Computed values

PET-OMat-S+D3(BJ) (machine-learned potential) gives Bi4Sb2Te9 in C2/m an atomic volume of 33 A^3/atom.
PET-OMat-S+D3(BJ) (machine-learned potential) predicts that ordered Cd0.5Zn0.5O in P3m1 (+1% [0001] uniaxial strain) has an E(ε) − E(0) of 0.584 meV/atom and a uniaxial stress (+ tensile, − compressive) of 1.303 GPa.
GGA-PBE gives O2Si in C2 an E_f of -2.8 eV atom⁻¹. When O2Si (P3221) is measured, the formation enthalpy is -910.6 kJ/mol (298.15 K, CODATA key value).
PBE+U gives GdIrO6Sr2 in R-3 an E_f of -2.7 eV atom⁻¹.
PET-OMat-S (machine-learned potential) predicts that NdAlSi in I41md (+1.5% biaxial strain in the (001) plane) has an atomic volume of 22 A^3/atom.
GGA-PBEsol predicts that NbO2 in I41/amd ((110) biaxial strain, ε = -1%) has an atomic volume of 11 A^3/atom. Measurements on unstrained NbO2 (I41/a) find a volume of 11.69 Å³/atom (diffraction).
r²SCAN gives GeIrNi3Si3 in Pm a density of states within about 0.2 eV of the Fermi energy of 0.259 states/eV per atom.
GGA-PBEsol gives L12 Pd3Y in Pm-3m a volumetric mass density of 10.16 g cm⁻³, a nearest-neighbor distance averaged over all atoms of 2.868 angstrom, a unit cell dimension a of 4.056 angstrom and an average nearest-neighbor distance at the 12-coordinate Pd site of 2.868 angstrom. When it is measured, a = 4.073 Å (diffraction).
PET-OMat-S (machine-learned potential) predicts that Au2LaMn in P4/mmm has an atomic volume of 21 A^3/atom.
r2SCAN+D4 gives BiSbSe3 in Pnma (-3% [010] uniaxial strain) a computed direct band gap of 1.026 eV.
GGA-PBEsol predicts that cubic K2SnBr6 in Fm-3m has an average electron effective mass of 0.28 mₑ.
DFT-LDA gives WC-type MoN in P-6m2 ((0001) biaxial strain, ε = +1.6%) a lowest zone-centre optic mode frequency (negative when imaginary) of 503.5 1/cm.
GGA-PBE predicts that rutile HfO2 in P42/mnm (at 6 GPa) has a static relative permittivity of 26. In the lab, HfO2 (phase not stated) shows a static permittivity of 25 (gate dielectric).
DFT-LDA gives AlN4P3 in Pmm2 a density of states within about 0.2 eV of the Fermi energy of 0.279 states/eV per atom.
optB88-vdW gives a two-dimensional crystal of HfS4Sn an average in-plane Young's modulus of the sheet of 64.40 N/m.
CHGNet 0.3.0 (machine-learned potential) predicts that Al4Co3Ni in R3 (-0.5% [11-20] uniaxial strain) has an E(ε) − E(0) of 0.110 meV/atom and a uniaxial stress (+ tensile, − compressive) of -0.591 GPa.
PET-OMAD-S (machine-learned potential) predicts that NbRu3TaTi in Amm2 has a lowest zone-centre optic mode frequency (negative when imaginary) of 72.86 1/cm.
HSE06@PBE gives ordered Mg0.5Zn0.5O in Amm2 a computed band gap Eg of 3.7 eV. Experimentally, Mg0.5Zn0.5O (alloy) has a band gap of 4.5 eV (film, metastable solid solution).
r²SCAN predicts that CaO7Pb2V2 in Cmc21 has a max. atomic spin moment ms of 0.950 μB.
HSE gives Te in Pm-3m (started as C2/m) a computed band gap Eg of 0.0 eV. When Te (P3121) is measured, the band gap is 0.33 eV (0 K).
revPBE predicts that K2PtCl6-type Cl6Rb2W ((111) biaxial strain, ε = -3%) has an atomic volume of 31 A^3/atom. Experimentally, unstrained Cl6Rb2W (Fm-3m) has a volume of 27.42 Å³/atom (293 K, diffraction).
PBE+D3(BJ) predicts that AlCuS2 in R-3m (remark: without LO-TO splitting) has a highest Γ-point phonon frequency of 487 1/cm. In the lab, AlCuS2 (I-42d) shows a highest zone-centre phonon of 446 cm⁻¹ (single crystal, 300 K, Raman scattering).
LDA (VWN) predicts that hexagonal La2O3 in P-3m1 (-3% biaxial strain in the (0001) plane, other dimensions held) has a computed direct band gap of 3.763 eV. As measured, La2O3 (C-form, Ia-3) has an optical gap of 5.6 eV (film, onset of strong absorption, UV absorption edge).
PET-MAD-S 1.6+D3(BJ) (machine-learned potential) predicts that CdAs2O6 in P-31m (-1.5% biaxial strain in the (0001) plane) has an atomic volume of 11 A^3/atom. Experimentally, unstrained CdAs2O6 (P-31m) has a volume of 10.91 Å³/atom (293 K, diffraction).